Lattice constant c: theory against experiment

### CsTbS2 (R-3m)
| source | value | notes |
|---|---|---|
| expt. | 24.004 Å | - |
| GGA-PBEsol | 23.75 Å | calculated |

### RbBe3MnF9 (P-6c2)
| source | value | notes |
|---|---|---|
| expt. | 9.855 Å | benitoite type, powder |
| PBE+U | 9.988 Å | calculated |

### Fe4Nb4Si7 (I4/mmm)
| source | value | notes |
|---|---|---|
| expt. | 4.981 Å | Zr4Co4Ge7 type |
| GGA-PBE | 4.986 Å | calculated |

### Cs2PuCl6 (P-3m1)
| source | value | notes |
|---|---|---|
| expt. | 6.03 Å | K2GeF6 type, powder |
| expt. | 6.04 Å | J1_13 type |
| GGA-PBEsol | 6.029 Å | calculated |

### Zr5Sn3 (P63/mcm)
| source | value | notes |
|---|---|---|
| expt. | 5.777 Å | hexagonal Mn5Si3-type, powder XRD Rietveld refinement |
| expt. | 5.78 Å | D8_8 type, single crystal, X-ray diffraction |
| LDA | 5.678 Å | calculated |
| BEEF-vdW | 5.807 Å | calculated |
| r²SCAN+D3 | 5.76 Å | calculated |
| r²SCAN | 5.8 Å | calculated |
| PBE0 | 5.766 Å | calculated |

### NpCl3 (P63/m)
| source | value | notes |
|---|---|---|
| expt. | 4.281 Å | Y(OH)3 type |
| expt. | 4.27 Å | hexagonal |
| GGA-PBEsol | 4.212 Å | calculated |

### C40 WAl2
| source | value | notes |
|---|---|---|
| expt. | 6.606 Å | X-ray diffraction |
| r²SCAN | 6.756 Å | calculated |

### LaAlSi2 (P-3m1)
| source | value | notes |
|---|---|---|
| expt. | 11.437 Å | diffraction |
| r²SCAN | 11.54 Å | calculated |
| GGA-PBEsol | 11.29 Å | calculated |